Simulation summary

Compound, Space group, Case, measured, Functional, Remark, Result
α-WB, I41/amd, -, "formation enthalpy -17 kcal/mol, or -0.369 eV/atom (298 K)", DFT-PBEsol, -, E_form -0.42 eV per atom
monoclinic CdAg2SiS2Se2, C2, -1.6% biaxial strain in the (001) plane, -, DFT-PBEsol, doubtful, m_h* (harmonic average over directions) 0.981 m₀
Zr6N, P-31m, -, -, SevenNet-0 (machine-learned potential), -, cell volume per atom 21.3 Å^3/atom
tetragonal Cu6NiCo, P4/mmm, -, -, EAM (force field), -, cell volume per atom 11.6 Å^3/atom
tetragonal HfPb2O4, I4/mmm, at 15 GPa, -, DFT-r2SCAN, -, cell volume per atom 14.1 Å^3/atom
orthorhombic TaCuAgLiTe4, P222, -, -, DFT-PBEsol, -, computed minimum direct band gap 1.283 eV
rhombohedral GaPd6, R-3, -, -, DFT-HSE06, -, E_form -0.32 eV per atom
trigonal MoHfSnS6, P3m1, -, -, TPSS, doubtful: it includes the strain energy of another functional's geometry, E_form -0.80 eV per atom
rhombohedral V2Zr2C3N, R-3m, -, -, DFT-PBEsol, -, cell volume per atom 10.6 Å^3/atom
1T-PtS2, P-3m1, +2.25% shear strain between [1-100] and [0001], -, rVV10, -, strain energy per atom 0.798 meV per atom; shear component of the stress tensor 0.583 GPa
monoclinic C2H6Hg, P2_1/c, -, -, r2SCAN+D3(BJ), -, cell volume per atom 10.6 Å^3/atom
Sc5Ga3N8, Cmmm, -, -, DFT-HSE06, -, volumetric mass density 5.283 g/cc; average distance from each atom to its closest neighbor 2.159 Å; lattice parameter a 6.215 Å; b 8.888 Å; c-axis lattice parameter 6.214 Å
PtTiGeSi, P4mm, -, -, DFT-r2SCAN, -, volumetric mass density 9.315 g/cc; average distance from each atom to its closest neighbor 2.565 Å; lattice parameter a 3.428 Å; c-axis lattice parameter 5.214 Å; mean distance d_avg of the 6 nearest atoms from the Ti site 2.644 Å
tetragonal PuSe2, P4/nmm, -, -, DFT-HSE06, -, computed band gap 0.00 eV
cubic AlAgRuTa, F-43m, -, -, DFT-r2SCAN, -, lattice parameter a 6.311 Å; volumetric mass density 11.01 g/cc; average distance from each atom to its closest neighbor 2.733 Å
Au3NbS2Se2, Cmm2, -, -, PBEsol+DMFT, -, maximum PM-phase persistent d-shell moment 0.066 μB; maximum equal-time d-shell moment 1.685 μB
orthorhombic ZnCuRuMg, Pmmm, -, -, DFT-PBEsol, -, E_form -0.04 eV per atom
TiNb2Ru4Al, R3m, R3m order with 50% unlike pairs, -, SevenNet-l3i5 (machine-learned potential), -, energy relative to the R-3m ordering with 100% unlike pairs 48.10 meV per atom
rhombohedral SnGeSeTe, R3m, "+2% biaxial strain in the (10-10) plane, other dimensions held", -, DFT-r2SCAN, -, "strain energy per atom 4.736 meV per atom; average in-plane normal stress (+ tensile, − compressive) 1.362 GPa"
Ti5MoCu4, P4/mmm, -, -, MACE-MPA-0 (machine-learned potential), -, compression modulus 124 GPa
Au3BiTe4, C2/m, -, -, PET-OMat-S (machine-learned potential), -, E_form -0.11 eV per atom
rhombohedral Au4AgPt2Ru, R-3m, -, -, GAM, -, magnetic moment per atom 0.30 μB/atom
cubic PbSiCl6, Fm-3m, -, -, DFT-HSE06, -, computed band gap 2.97 eV
ZrMnPd6, P4/mmm, on the lattice of TaMnPd6, -, DFT-PBEsol, -, shear sound speed (polycrystalline) 2.663 km s⁻¹; Θ_D (elastic) 363.4 K
Fe7Ni2, P-3m1, -, -, EAM (force field), -, polycrystalline shear modulus in the Voigt-Reuss-Hill approximation 66.33 GPa; polycrystalline Young's modulus (Hill) 174.9 GPa; C11 281.6 GPa; C12 113.4 GPa; C13 85.82 GPa; C33 310.0 GPa
Nb4MoGe3, I4/mcm, -, -, DFT-PBEsol, without LO-TO splitting, highest-frequency Γ mode without LO–TO splitting 309 cm⁻¹
trigonal VSeTe, P3m1, -, -, MN15-L, -, DOS within ~0.2 eV of E_F 0.631 states/eV per atom; spin polarization around the Fermi energy 80.03 %; largest single-site spin moment (m_max) 1.778 μB
Pb3SeOI2, Cm, -, -, DFT-PBEsol, -, cell volume per atom 31.5 Å^3/atom
rhombohedral NiCaF6, R-3, +3.6% biaxial strain in the (11-20) plane, -, M06-2X, -, computed minimum direct band gap 8.315 eV; median energy of optical transitions 11.68 eV
triclinic C3H6N8, P-1, at 0.5 GPa, "C3H6N8 (P-1) at ambient pressure: volume 8.57 Å³/atom (150 K, diffraction)", r2SCAN+rVV10, -, cell volume per atom 8.1 Å^3/atom
tetragonal Mo4W5, I4/mmm, +3% uniaxial strain along [110], -, EAM (force field), -, cell volume per atom 16.0 Å^3/atom
orthorhombic MoVTa4, Amm2, -, -, TM, -, cell volume per atom 16.7 Å^3/atom